Benchmark for C6H14Bi2I8N2O4S2 (P21)

Volume. Calculations give 18.83 Å³/atom with r²SCAN+rVV10. In the lab it is 19.12 Å³/atom (296 K, diffraction).